How well do first-principles methods describe Mn2VAl (Fm-3m)?

### Net moment
| source | value | notes |
|---|---|---|
| expt. | 0.485 μB | saturation moment per atom, full Heusler, 5 K, magnetisation |
| DFT (r2SCAN) | 1.045 μB/atom | calculated |